Calculated properties

When W2NbIr (space group Ama2) is calculated with PET-OMAD-S (machine-learned potential) (remark: without LO-TO splitting), the ω_max(Γ) is 287 cm-1.
When MgGeN2 (magnesium germanium nitride) (space group I-42d) (at p = 3 GPa) is calculated with r2SCAN meta-GGA (remark: without LO-TO splitting), the ω_max(Γ) is 770 cm-1.
We ran DFT (PBEsol) on La2AgAl7 (space group P4mm) (remark: without LO-TO splitting) and found that its ω_max(Γ) is 396 cm-1.
We ran r2SCAN meta-GGA on InGa2AlAs4 (space group Pmm2) (+2.4% biaxial strain in the (100) plane) (remark: without LO-TO splitting) and found that its ω_max(Γ) is 361 cm-1.
We ran SevenNet-l3i5 (machine-learned potential) on Ca3CuSn2 (space group P4/mmm) (remark: without LO-TO splitting) and found that its ω_max(Γ) is 160 cm-1.
We ran DFT (PBEsol) on Ba2Sr3Pd (space group Immm) (-2.4% biaxial strain parallel to (001), zero out-of-plane strain) (remark: without LO-TO splitting) and found that its ω_max(Γ) is 158 cm-1.
We ran HSE06 hybrid DFT on CaZn4 (space group I4/mmm) (remark: without LO-TO splitting) and found that its ω_max(Γ) is 186 cm-1.
When CS2 (carbon disulfide) (space group Pa-3) is calculated with rev-vdW-DF2 (remark: without LO-TO splitting), the ω_max(Γ) is 1491 cm-1. Measurements on CS2 (Cmce) find a highest zone-centre phonon of 1530 cm⁻¹ (ATR infrared).